Within r2SCAN, CrNi₄Zn₃ intermetallic (space group P4/mmm) is found to have a largest magnetic moment from the spin density integrated over an atomic sphere of 2.68 μB.
Within r2SCAN, CoRh₂Ir intermetallic (space group I4/mmm) is found to have a largest magnetic moment from the spin density integrated over an atomic sphere of 2.11 μB.
Within r²SCAN+rVV10, the rubidium manganese scandium telluride RbMnScTe₃ (space group Cmcm) is found to have a largest magnetic moment from the spin density integrated over an atomic sphere of 4.19 μB.
MnRuPdSn (space group I-4m2) was studied in r2SCAN, where its largest magnetic moment from the spin density integrated over an atomic sphere equals 3.99 μB.
the silver indium uranium telluride AgInUTe₃ (space group Cmcm) was studied in r²SCAN+rVV10, where its largest magnetic moment from the spin density integrated over an atomic sphere equals 2.28 μB, its average spin splitting in the highest 1 eV of occupied states equals 0.011 eV, its average spin splitting in the lowest 1 eV of unoccupied states equals 0.010 eV, its maximum current spin polarization equals 6 % and its relative energy of the lowest-lying non-altermagnetic spin structure (lowest altermagnet taken as zero) equals -0.5 meV per magnetic atom.
Experimentally, FeTe2O5Cl (P21/c) has an ordered moment of 4 μB (for Fe, roughly, the largest amplitude in an elliptical, modulated cycloid, at 6 K, by neutron diffraction, on a single crystal). FeTe₂O₅Cl (space group P2₁/c) was studied in r²SCAN+U+rVV10, where its largest magnetic moment from the spin density integrated over an atomic sphere equals 3.94 μB and its relative energy of the lowest-lying non-altermagnetic spin structure (lowest altermagnet taken as zero) equals -3.8 meV per magnetic atom.
Within r2SCAN, CrFeAl (space group I4mm) is found to have a largest magnetic moment from the spin density integrated over an atomic sphere of 2.47 μB.
YFeAl₅ intermetallic (space group P4/mmm) was studied in r2SCAN, where its largest magnetic moment from the spin density integrated over an atomic sphere equals 1.73 μB.
Within r2SCAN, VNi₃Ga₂ intermetallic (space group P4/mmm) is found to have a largest magnetic moment from the spin density integrated over an atomic sphere of 1.22 μB.
Within r²SCAN+U, LiFe₂P₃O₁₀ (space group P2₁/m) is found to have a largest magnetic moment from the spin density integrated over an atomic sphere of 3.49 μB, an average spin splitting in the highest 1 eV of occupied states of 0.001 eV, an average spin splitting in the lowest 1 eV of unoccupied states of 0.002 eV and a relative energy of the lowest-lying non-altermagnetic spin structure (lowest altermagnet taken as zero) of 0.0 meV per magnetic atom.
Sc6AgGa2 (space group P42/mnm) was studied in r2SCAN, where its largest magnetic moment from the spin density integrated over an atomic sphere equals 0.24 μB and its relative energy of the lowest-lying non-altermagnetic spin structure (lowest altermagnet taken as zero) equals -5.1 meV per magnetic atom.
Gd₄CoAt₅ (space group P1̄) was studied in r²SCAN+rVV10, where its largest magnetic moment from the spin density integrated over an atomic sphere equals 7.13 μB.
Within r2SCAN, the strontium platinum iridium oxide SrPtIrO₆ (space group P312) is found to have a largest magnetic moment from the spin density integrated over an atomic sphere of 1.01 μB.
the bismuth manganese iron oxide Bi₂MnFeO₆ (space group P1) was studied in r²SCAN+U, where its largest magnetic moment from the spin density integrated over an atomic sphere equals 3.89 μB.
MoCoNi₂ intermetallic (space group I4̄m2) was studied in r2SCAN, where its largest magnetic moment from the spin density integrated over an atomic sphere equals 1.35 μB.
zinc manganese oxide (ZnMn₂O₄) (space group I4₁/a) was studied in r²SCAN+U, where its largest magnetic moment from the spin density integrated over an atomic sphere equals 3.33 μB, its average spin splitting in the highest 1 eV of occupied states equals 0.174 eV, its average spin splitting in the lowest 1 eV of unoccupied states equals 0.13 eV and its relative energy of the lowest-lying non-altermagnetic spin structure (lowest altermagnet taken as zero) equals 3.7 meV per magnetic atom.